First-principles data

AM05 predicts that Pt2VPdGe2Si2 (Pm) has a net magnetization of 0.07 μ_B/atom. EAM (force field) gives the Co-Ni-Cu compound CoNi<sub>2</sub>Cu (C2/m) a lowest optical-branch frequency at the BZ center (negative for an imaginary mode) of 134.4 1/cm. PBE gives the calcium gallium arsenide CaGa<sub>2</sub>As<sub>2</sub> (R-3m) ([11-20] axis strained uniaxially by -1%) an average lateral strain of 0.228 %. PBE predicts that rock-salt MgS (Fm-3m) has a polycrystalline shear modulus in the Voigt-Reuss-Hill approximation of 52.18 GPa, a Hill-averaged Young's modulus of 127.0 GPa, a stiffness matrix element C11 of 140.5 GPa, a stiffness matrix element C12 of 41.79 GPa and a stiffness matrix element C44 of 54.16 GPa. PET-OMat-S (machine-learned potential) predicts that the Ni-Ru compound NiRu (R-3m) has a formation energy of 0.17 eV per atom. PBE+U predicts that the Gd-Ni-Ga compound GdNi<sub>2</sub>Ga<sub>3</sub> (Cmcm) has a net magnetization of 1.22 μ_B/atom. LDA gives Sc<sub>2</sub>Sb<sub>2</sub>S<sub>3</sub>Te<sub>3</sub> (C2/m) (remark: doubtful: the gap is so narrow that the bands may be crossed or inverted) a calculated minimum direct band gap of 0.142 eV. PBE gives the silver iron oxide AgFeO<sub>2</sub> (Cmcm) ([100] axis strained uniaxially by +2%) a mean atomic volume of 12.8 Å3/atom. Measurements on unstrained AgFeO2 (R-3m) find a volume of 12.39 Å³/atom (diffraction). PBE+U gives CuCrC<sub>2</sub>O<sub>6</sub> (R-3) a maximum local spin moment of 3.080 μB. MACE-MPA-0 (machine-learned potential) predicts that Ti<sub>4</sub>In<sub>2</sub>CN (P-3m1) (+3% [11-20] uniaxial strain, lateral dimensions fixed) has a strain energy of 10.19 meV atom⁻¹ and a uniaxial stress σ (positive in tension) of 7.049 GPa. MACE-MPA-0 (machine-learned potential) gives TaTi<sub>3</sub>Si<sub>2</sub>Ge<sub>2</sub> (Pmmm) ([010] axis strained uniaxially by +3%) a mean atomic volume of 16.1 Å3/atom. r2SCAN predicts that HfMoO5 (Pm) (remark: doubtful: it includes the strain energy of another functional's geometry) has a formation energy of -2.74 eV per atom. HSE06 predicts that wurtzite CdS (P63mc) (+1.5% biaxial strain in the (0001) plane, other dimensions held) has a calculated minimum direct band gap of 2.066 eV. Experimentally, unstrained CdS (hexagonal, P63mc) has a band gap of 2.42 eV. PBE gives epsilon-FeSi (P213) an a-axis lattice constant of 4.448 Å, a ρ of 6.335 g/cm^3, an average nearest-neighbor distance ⟨d<sub>NN</sub>⟩ of 2.275 Å and a shortest Fe nearest-neighbor distance of 2.275 Å. Experiment gives it a = 4.489 Å (cubic) and a density of 6.1 g/cm³. PBEsol predicts that the barium calcium titanium oxide BaCaTi<sub>2</sub>O<sub>6</sub> (P4/mmm) has a mean atomic volume of 12.0 Å3/atom. rev-vdW-DF2 predicts that MoAsI (P-6m2) (at p = 1.5 GPa) has a DOS near E<sub>F</sub> (about ±0.2 eV) of 0.888 states/eV per atom.